Simulation summary

Q: What does DD-r²SCANH give for RbZnInCl6 (space group No. 149) (lattice parameters set to CsZnInCl6 values)?
A: The calculated direct gap E_g,dir is 7.123 eV.

Task: estimate the DFT-HSE06 result for InBiTe (space group No. 62).
Answer: calculated direct gap E_g,dir 0.716 eV

Q: What does DFT-HSE06 give for ordered Mg0.5Cd0.25Zn0.25Te (space group No. 121) ((001) plane strained biaxially by -1%)?
A: The calculated direct gap E_g,dir is 2.424 eV, the strain energy is 1.157 meV atom⁻¹ and the average in-plane stress (tensile positive) is -0.465 GPa.

Task: estimate the DFT-HSE06 result for LuBiC3N6 (space group R3) (-2% biaxial strain in the (0001) plane).
Answer: calculated direct gap E_g,dir 3.971 eV, strain energy 3.998 meV atom⁻¹ and average in-plane stress (tensile positive) -1.748 GPa

Task: estimate the DSH result for Tl2SeCl4Br2 (space group No. 139) ((001) plane strained biaxially by -3%).
Answer: calculated direct gap E_g,dir 3.832 eV

Task: estimate the evGW0@PBEsol result for AlSBr (space group P21/m).
Answer: calculated direct gap E_g,dir 5.657 eV

Q: What does PBEsol+D3(BJ) give for CF5NS2 (space group No. 2) ((100) plane strained biaxially by +2%)?
A: The calculated direct gap E_g,dir is 3.455 eV.

Q: What does DFT-HSE06 give for SrAl2O4 (space group No. 4) ((010) plane strained biaxially by -1%)?
A: The calculated direct gap E_g,dir is 6.109 eV and the median photon energy of the optical transitions is 13.12 eV.
When unstrained SrAl2O4 (P21) is measured, the optical gap is 6.5 eV (onset of fundamental absorption in VUV spectra).

Task: estimate the DFT-HSE06 result for Ca2SF2 (space group No. 164).
Answer: calculated direct gap E_g,dir 4.792 eV, G_Hill 41.05 GPa, Hill-averaged Young's modulus 102.9 GPa, elastic stiffness coefficient c11 112.7 GPa, elastic stiffness coefficient c12 39.12 GPa and elastic stiffness coefficient c13 49.07 GPa

Q: What does DFT (LDA) give for Sc2S3 (space group Fddd) (-1.2% biaxial strain in the (001) plane)?
A: The calculated direct gap E_g,dir is 0.792 eV.
As measured, unstrained Sc2S3 (Fddd) has a band gap of 2.8 eV.

Task: estimate the GW (G0W0 from r²SCAN) result for ordered W0.25Mo0.75Se2 (space group No. 187) ((0001) plane strained biaxially by -1%).
Answer: calculated direct gap E_g,dir 2.056 eV

Q: What does DFT-PBEsol give for NaReO4 (space group No. 141)?
A: The calculated direct gap E_g,dir is 3.946 eV.